DFT results

CsPbBiF6 (P312); HSE06; calculated band gap: 4.74 eV
SrRuIrAs2 (I-4m2), on the lattice of BaRuIrAs2; HISS; calculated band gap: 0.00 eV
GaAlSe3 (R3c); rSCAN; calculated band gap: 0.60 eV
RuZn2 (P4/mmm); LDA; calculated band gap: 0.00 eV
Rb2Ca2SbBi (P4mm), on the lattice of K2Ca2SbBi; PBEsol+D3(BJ); calculated band gap: 1.61 eV
Al4Si4AsP3 (Cm); GW (G0W0 from r²SCAN); calculated band gap: 1.74 eV
V2O5 (P-1), 6 GPa; HSE06; calculated band gap: 3.15 eV [observed: V2O5 (orthorhombic layered (Pmmn)) at ambient pressure: optical gap 2.3 eV (single crystal, 300 K, transmission EELS)]
LaCuSi (I-4m2); r²SCAN; calculated band gap: 0.00 eV
Cu2HgPbS4 (I-42m); LAK; calculated band gap: 0.00 eV
CaY2Ag2Au (I4mm); HSE06; calculated band gap: 0.00 eV
CsRbLi2I4 (Imm2), +1% biaxial strain in the (100) plane; LDA; calculated band gap: 3.42 eV
HgAsAlSeTe3 (P1); LAK; calculated band gap: 1.21 eV
Cs2SiCl4Br2 (I4/mmm); r²SCAN+D3(BJ); calculated band gap: 3.27 eV
Mg2ZrO4 (Imma); r²SCAN; calculated band gap: 4.41 eV
SrCaPd2Ga2 (P-3m1); PBEsol; calculated band gap: 0.00 eV
MgBi4O8 (P-1); MS1; calculated band gap: 1.20 eV
Mn2VO4 (C2/m), using the Zn2VO4 cell parameters; r²SCAN (remark: doubtful: this method may have relaxed the cell to another structure than the given one); calculated band gap: 0.30 eV
InVO4 (Cmcm), +1.5% biaxial strain in the (100) plane, other dimensions held; DD-r²SCANH; calculated band gap: 5.86 eV
Ta2ZrSi3C6 (P3m1); r²SCAN-L; calculated band gap: 0.00 eV
BaCo2Sb2 (I4/mmm); PBEsol+SOC; calculated band gap: 0.00 eV
NaScS2 (R-3m), on the lattice of NaAlS2; GW (G0W0 from r²SCAN); calculated band gap: 2.75 eV
Ti3WPt2 (P4/mmm); HSE06; calculated band gap: 0.00 eV
SrMnAs (P4/nmm); PBEsol+DMFT (remark: not the ground state); calculated band gap: 0.00 eV
Zn4S3Se (Pmn2_1); M06-2X; calculated band gap: 6.04 eV
ZrNbAs (I4/mmm), using the ZrNbSb cell parameters; HSE06; calculated band gap: 0.00 eV
Al4GeO8 (C2/m), uniaxial [100] strain of -2%; HSE06; calculated band gap: 5.98 eV
BaSrLaTaO6 (R3); PBEsol; calculated band gap: 3.70 eV
Ti2AuC (R3m); HSE06; calculated band gap: 0.00 eV
Cu3SeS (R3); HSE06; calculated band gap: 0.00 eV
beta-Al2TiO5 (Cmcm), uniaxial [010] strain of +2.4%; HSE06; calculated band gap: 4.76 eV
ZrTiSnS6 (Cm); DD-r²SCANH; calculated band gap: 1.34 eV
MgZr2Rh (P4mm); PBEsol+DMFT; calculated band gap: 0.00 eV